Simulation summary

Pd4Cu5 (Immm) was studied in MACE-MPA-0 (machine-learned potential), where its shear modulus (VRH average) equals 49.09 GPa, its E_VRH equals 132.2 GPa, its polycrystalline Poisson's ratio ν (Hill average) equals 0.347, its polycrystalline longitudinal elastic wave velocity vl equals 4.559 km s⁻¹, its polycrystalline transverse sound velocity equals 2.209 km s⁻¹ and its Debye temperature derived from elastic moduli equals 309.4 K.

Within HSE06, LaCe2SnO (P4/mmm) (remark: doubtful) is found to have a cell volume per atom of 25.1 Å³/atom.

In the lab, Fe2 Np1 (Fd-3m) shows a volume of 15.19 Å³/atom (diffraction). Fe2 Np1 (Fd-3m) was studied in r2SCAN-L (remark: doubtful), where its cell volume per atom equals 13.8 Å³/atom.

Within PET-OMAD-S (machine-learned potential), Te1 V3 (I-42m) is found to have a shear modulus (VRH average) of 52.22 GPa, an E_VRH of 141.5 GPa, a C11 of 231.2 GPa, a C12 of 137.5 GPa, a C13 of 125.8 GPa and a C33 of 220.9 GPa.

Ca4 Te5 Zn1 (R-3m) was studied in r²SCAN, where its cell volume per atom equals 30.8 Å³/atom.

Within PBEsol, β-Y2NCl3 (C2/m) is found to have a directionally averaged hole effective mass (harmonic mean) of 2.401 mₑ.

Ba1 O8 Sb5 (P4/m) was studied in PBEsol, where its cell volume per atom equals 16.7 Å³/atom.

Within PBEsol, H2 K1 O6 Rb1 S2 (P1) (-1.5% [001] uniaxial strain) is found to have a calculated band gap of 4.76 eV.

Within r2SCAN+rVV10, Mn1 Pt9 Sc2 (I4/mmm) (I4/mmm-ordered, unlike-pair fraction 67%) (remark: not the ground state) is found to have an electronic density of states near the Fermi level (within about 0.4 eV) of 0.709 states/eV per atom, a spin polarisation near the Fermi level of 11.96 % and a largest atomic spin magnetic moment of 4.237 Bohr magnetons.

Al6 Co1 Cu3 (P3m1) was studied in HSEsol, where its cell volume per atom equals 14.0 Å³/atom.

Within r2SCAN+SOC, As4 Ga7 N3 (R3m) (remark: doubtful: it includes the strain energy of another functional's geometry) is found to have a ΔEf of -0.19 eV/atom.

Ag2 Al1 Ca1 (P6_3/mmc) was studied in PBEsol+D3(BJ) (remark: doubtful: it includes the strain energy of another functional's geometry), where its ΔEf equals -0.24 eV/atom.

Sc2HfZr3Al6 (P1) was studied in r²SCAN, where its electronic density of states near the Fermi level (within about 0.4 eV) equals 0.701 states/eV per atom and its energy per atom referenced to the Imm2-ordered phase with 33% unlike pairs equals -3.482 meV per atom.

CaAgTeI (R-3m) was studied in rMS-RPBEl, where its electron band mass equals 0.32 mₑ.

Al1 Pt4 Ti5 (P4/mmm) was studied in r²SCAN, where its ΔEf equals -0.81 eV/atom.

C4 Si1 Ta2 Ti1 (R3m) was studied in RPA@r2SCAN, where its ΔEf equals -0.40 eV/atom.